Simulation summary

B11 TiAg [P4/nmm, #129]
functional: HSEsol
mean atomic volume: 16.7 Å³ per atom
experiment: TiAg (P4/mmm): volume 17.17 Å³/atom (diffraction)

cubic KTaO3
functional: optB86b-vdW
mean atomic volume: 12.8 Å³ per atom
experiment: volume 12.69 Å³/atom (298 K, diffraction)

BaY2CuO5 [Pnma]
functional: r2SCAN
mean atomic volume: 13.7 Å³ per atom
experiment: volume 13.64 Å³/atom (293 K, diffraction)

HgCl [I4/mmm]
functional: HSE06
mean atomic volume: 31.2 Å³ per atom
experiment: volume 27.35 Å³/atom (diffraction)

wurtzite InN [P63mc, #186]
functional: optB88-vdW
mean atomic volume: 15.9 Å³ per atom
experiment: volume 15.39 Å³/atom (diffraction)

Zr5Pb3 [P63/mcm, #193]
functional: PBE
mean atomic volume: 23.9 Å³ per atom
experiment: volume 23.04 Å³/atom (diffraction)

Tl2SnS3 [C2/m]
functional: LAK
mean atomic volume: 30.0 Å³ per atom
experiment: volume 27.15 Å³/atom (diffraction)

Tm2ZnS4 [Pnma, #62]
functional: LDA
mean atomic volume: 21.8 Å³ per atom
experiment: volume 23.21 Å³/atom (diffraction)

LaTe3 [Cmcm, #63]
functional: r2SCAN+D3
mean atomic volume: 32.2 Å³ per atom

half-Heusler LiZnP
functional: AM05
mean atomic volume: 15.2 Å³ per atom
experiment: volume 16.08 Å³/atom (diffraction)

B2 ScCu [Pm-3m, #221]
functional: PET-OMATPES (a learned potential that was trained on r2SCAN), at its own relaxed structure and not DFT's
mean atomic volume: 17.1 Å³ per atom
experiment: volume 17.26 Å³/atom (diffraction)

fluorite-type PrH2
functional: revPBE
mean atomic volume: 14.6 Å³ per atom
experiment: volume 13.80 Å³/atom (diffraction)

NdB6 [Pm-3m, #221]
functional: HSEsol
mean atomic volume: 9.9 Å³ per atom
experiment: volume 10.05 Å³/atom (diffraction)

CeB4 [P4/mbm, #127]
functional: B3LYP
mean atomic volume: 11.0 Å³ per atom
experiment: volume 10.62 Å³/atom (diffraction)

inyoite (CaB3O3(OH)5·4H2O)
functional: MS2
mean atomic volume: 8.5 Å³ per atom

LuNiSi3 [Cmmm, #65]
functional: PBE+D3
mean atomic volume: 15.3 Å³ per atom

orthorhombic HoCoO3
functional: r2SCAN+U
mean atomic volume: 10.1 Å³ per atom
experiment: volume 10.27 Å³/atom (diffraction)

Bi2CdS4 [C2/m, #12]
functional: PBE
mean atomic volume: 25.7 Å³ per atom

half-Heusler ZrNiSn
functional: vdW-DF-cx
mean atomic volume: 18.7 Å³ per atom
experiment: volume 19.04 Å³/atom (diffraction)

kamiokite (Fe2Mo3O8)
functional: r2SCAN+D3
remark: D3 may have made this false
mean atomic volume: 10.9 Å³ per atom
experiment: volume 11.16 Å³/atom (diffraction)

Tl4Ta2S11 [P-1, #2]
functional: PBE+D3
remark: D3 may have made this false
mean atomic volume: 26.4 Å³ per atom
experiment: volume 25.74 Å³/atom (diffraction)

full-Heusler Ru2HfSn
functional: HSEsol
mean atomic volume: 15.9 Å³ per atom

half-Heusler ZrCoSb
functional: OFR2
mean atomic volume: 18.4 Å³ per atom

CdCl2-type MnCl2
functional: rVV10
mean atomic volume: 22.6 Å³ per atom

CuAs2O4 [P42/mbc, #135]
functional: PBE
mean atomic volume: 16.9 Å³ per atom
experiment: volume 14.65 Å³/atom (diffraction)

Ca3Fe2Si3O12 [Ia-3d]
functional: revTPSS
mean atomic volume: 11.1 Å³ per atom
experiment: volume 10.97 Å³/atom (293 K, diffraction)

PbFeO(BO3) [Pnma, #62]
functional: HSE06+D3
mean atomic volume: 12.3 Å³ per atom
experiment: volume 12.39 Å³/atom (293 K, diffraction)

MgS [F-43m]
functional: optB88-vdW
mean atomic volume: 22.8 Å³ per atom
experiment: MgS (Fm-3m): volume 17.61 Å³/atom (diffraction)

rock-salt YSb [Fm-3m]
functional: HSE06
mean atomic volume: 29.7 Å³ per atom
experiment: volume 29.28 Å³/atom (diffraction)

Na3Sn2ClF6 [R-3c, #167]
functional: r2SCAN0
mean atomic volume: 16.8 Å³ per atom

Cr3C2 [Pnma, #62]
functional: PET-OMATPES (a learned potential that was trained on r2SCAN), at its own relaxed structure and not DFT's
mean atomic volume: 8.6 Å³ per atom
experiment: volume 8.98 Å³/atom (diffraction)

C15 HfZn2
functional: PBE
mean atomic volume: 16.5 Å³ per atom
experiment: volume 16.34 Å³/atom (diffraction)